Formula; Space group; Case; experiment; Functional; Calculated VBM–CBM gap [eV]
SnHgTl₂Se₄; I4̄2m; -; band gap 1.26 eV; HSE06; 1.1
calcium dichloride; I4/m; -; CaCl2 (Pnnm): band gap 10.5 eV (single crystal, XPS and quantum yield); HSE06; 7.1
zinc(II) iodide; I4̄2d; start: r²SCAN; ZnI2 (I41/acd): band gap 4.75 eV; GW (G₀W₀@r2SCAN); 4.7
SnTi₃H; P4/mmm; -; -; r2SCAN; 0.0
Sn₂AlNaP₄; I4̄; -; -; r2SCAN; 1.1
AgSb2Se3Cl; P21/m; -; -; an optimally tuned hybrid with spin-orbit coupling; 1.1
MgPbF₄; Cmc2₁; -; -; HSE06; 6.4
BiNa₃O₃; I4̄3m; -; -; HSE06; 4.1
AcLaO₃; P3m1; -; -; HSE06; 5.2
NbNaN₂; P6₃/mmc; -; -; HSE06; 1.9
PtNa₂Se₂; Cmc2₁; -; -; HSE06; 1.8
RePaO₆; R3̄; -; -; HSE06; 2.8
VCuO₃; Fmmm; -; -; HSE06; 2.2
potassium nickel(IV) periodate; P312; -; -; r2SCAN+U; 2.0
TaRa₂TlO₆; Fm3̄m; -; -; DD-r2SCANH with spin-orbit coupling; 4.1
AgSbSe2; R-3m; -; AgSbSe2 (Fm-3m): band gap 0.58 eV (298 K); HSE06; 0.2
BaBeTiO4; P3; -; -; HSE06; 5.2
InRbO₂; R3̄m; -; -; r2SCAN; 2.7
Ba₃H₄I₂; P3m1; -; -; HSE06; 3.1
PbHfO3; R3m; -; PbHfO3 (perovskite, Pbam): band gap 3.4 eV (optical measurement); DD-r2SCANH with spin-orbit coupling; 4.4
Ga₂Zn₃Si₃N₈; P4̄; -; -; HSE06; 4.2
Na4WMo3O14; P1; -; -; r2SCAN+rVV10; 2.5
L12 Ir₃Sc; -; -; -; r2SCAN; 0.0
Sr2ZnN2; I4/mmm; -; -; r2SCAN; 1.1